DFT results

[optB88-vdW] tetragonal RuSiTi (I4mm): electronic DOS in a window of about ±0.2 eV centered on the Fermi energy = 0.686 states/eV per atom, average band velocity magnitude at E_F = 2.469 10⁵ m/s
[DFT-r2SCAN] ScCoFeGe2 (I-4m2), -2.25% biaxial strain in the (001) plane, other dimensions held: electronic DOS in a window of about ±0.2 eV centered on the Fermi energy = 0.546 states/eV per atom, ΔE vs. the undeformed cell = 16.79 meV per atom, half-trace of the in-plane stress tensor (compression negative) = -8.476 GPa
[DFT-r2SCAN] monoclinic NbTaV3 (Cm), at 6 GPa: electronic DOS in a window of about ±0.2 eV centered on the Fermi energy = 1.426 states/eV per atom
[DFT-PBEsol] orthorhombic Bi2Mn (Pnnm), on the lattice of MnSb2: electronic DOS in a window of about ±0.2 eV centered on the Fermi energy = 0.519 states/eV per atom, spin polarization around the Fermi energy = -40.29 %, maximum local spin moment = 1.128 μ_B
[WC] trigonal BaBiO6Pd (P312): electronic DOS in a window of about ±0.2 eV centered on the Fermi energy = 0.966 states/eV per atom
[BEEF-vdW] monoclinic In5Zn (C2/m): electronic DOS in a window of about ±0.2 eV centered on the Fermi energy = 0.391 states/eV per atom
[DFT-PBEsol] ZrTi3C4 (Pm-3m): electronic DOS in a window of about ±0.2 eV centered on the Fermi energy = 0.147 states/eV per atom
[HSE12] InB4N3As2 (R3m): electronic DOS in a window of about ±0.2 eV centered on the Fermi energy = 0.014 states/eV per atom
[DFT-HSE06] trigonal C5Si2Ta2Ti (P3m1), -4.5% biaxial strain in the (11-20) plane, other dimensions held: electronic DOS in a window of about ±0.2 eV centered on the Fermi energy = 0.161 states/eV per atom, ΔE vs. the undeformed cell = 85.65 meV per atom, half-trace of the in-plane stress tensor (compression negative) = -26.87 GPa
[HISS] orthorhombic GaMg2Si (Amm2): electronic DOS in a window of about ±0.2 eV centered on the Fermi energy = 0.142 states/eV per atom
[DFT-r2SCAN] tetragonal Au2Mn (I4/mmm): electronic DOS in a window of about ±0.2 eV centered on the Fermi energy = 0.319 states/eV per atom, average band velocity magnitude at E_F = 8.666 10⁵ m/s, spin polarization around the Fermi energy = -13.71 %, maximum local spin moment = 4.223 μ_B; vs experiment: ordered moment = 3.6 μB (powder, for Mn, 0 K, neutron diffraction)
[MS2] cubic CdCu4Sc (F-43m): electronic DOS in a window of about ±0.2 eV centered on the Fermi energy = 0.488 states/eV per atom
[HSE03] tetragonal CuRh3 (P4/mmm): electronic DOS in a window of about ±0.2 eV centered on the Fermi energy = 0.740 states/eV per atom
[DFT-r2SCAN] hexagonal Ag3MoRu3Ta (P-6m2), on the lattice of TaMoRu3Pt3: electronic DOS in a window of about ±0.2 eV centered on the Fermi energy = 0.762 states/eV per atom
[rev-vdW-DF2] orthorhombic AuZnZr2 (Cmmm): electronic DOS in a window of about ±0.2 eV centered on the Fermi energy = 0.884 states/eV per atom, average band velocity magnitude at E_F = 4.620 10⁵ m/s
[AM05+U] tetragonal CORu2 (I41/amd): electronic DOS in a window of about ±0.2 eV centered on the Fermi energy = 0.972 states/eV per atom